Ga6Se7 in P2_1/m
functional: LDA
average volume per atom: 20.7 Å^3/atom

Cs2CuYBr6 in Fm-3m
functional: r2SCAN+SOC
average volume per atom: 33.0 Å^3/atom

CaMgZn4As4 in P2/m
functional: PET-OMAD-S (machine-learned potential)
average volume per atom: 19.6 Å^3/atom

HfSnO4 in I41/a, at 8 GPa
functional: PBEsol
average volume per atom: 10.8 Å^3/atom

GeSi2C2 in R3m, +1.6% biaxial strain in the (0001) plane
functional: PBEsol
average volume per atom: 12.7 Å^3/atom

CaTiO3 in R-3
functional: r²SCAN
average volume per atom: 12.1 Å^3/atom
measured: CaTiO3 (Pnma): volume 11.17 Å³/atom (298 K, diffraction)

AsSbSTe2 in R3m, at 4 GPa
functional: PBE+D3(BJ)
average volume per atom: 24.6 Å^3/atom

Zn2SnGeO6 in C2/m, -1% uniaxial strain along [001]
functional: PET-MAD-S 1.6 (machine-learned potential)
average volume per atom: 11.2 Å^3/atom

ZrAgTeSe in R3m
functional: PET-OMAD-S (machine-learned potential)
average volume per atom: 22.9 Å^3/atom

NbP in I41md
functional: PBEsol
average volume per atom: 15.5 Å^3/atom

RuNiAgAl in F-43m
functional: r²SCAN
average volume per atom: 13.8 Å^3/atom

t-zirconium(IV) oxide, (110) biaxial strain, ε = -0.75%
functional: PBE
average volume per atom: 11.4 Å^3/atom
measured: unstrained ZrO2 (P42/nmc): volume 11.13 Å³/atom (diffraction)

Rb2TlScCl6 in Fm-3m
functional: PBEsol
average volume per atom: 32.2 Å^3/atom

CaCu5-type LaCo5, (0001) biaxial strain, ε = +1%
functional: SevenNet-l3i5 (machine-learned potential)
average volume per atom: 14.7 Å^3/atom
measured: unstrained LaCo5 (P6/mmm): volume 14.96 Å³/atom (diffraction)

Ni8In3Bi in P-6m2
functional: MACE-MPA-0 (machine-learned potential)
average volume per atom: 14.5 Å^3/atom

WGeSi in I4mm, (001) biaxial strain, ε = -2%
functional: PBE
average volume per atom: 14.1 Å^3/atom